Simulation summary

According to r²SCAN, the (010) facet of PdPtTe2Se2 (P21/c) (t_film = 16.3 Å) has a calculated E_gap of 0.00 eV. According to HSE06, the (010) surface of RbBeCl3 (Cmc21) (20.6 Å film) has a calculated E_gap of 6.37 eV. According to MS-B86bl, RuV2 (Cmcm) has a calculated E_gap of 0.00 eV. According to HSE12, GaMnMoC (P-3m1) has a calculated E_gap of 0.00 eV. At the HSE03 level, the (101) facet of V3Ti (P4/nmm) (t_film = 8.7 Å) shows a calculated E_gap of 0.00 eV. At the PBEsol level, the (110) facet of In3Ir (Pnma) (t_film = 5.5 Å) shows a calculated E_gap of 0.00 eV. In experiments on bulk In3Ir (P42/mnm), the band gap is 0 eV (metallic, no gap). According to r²SCAN, HfNiGe (F-43m) has a calculated E_gap of 0.71 eV. At the HSE12s level, FeMnGe (Pmmn) shows a calculated E_gap of 0.00 eV.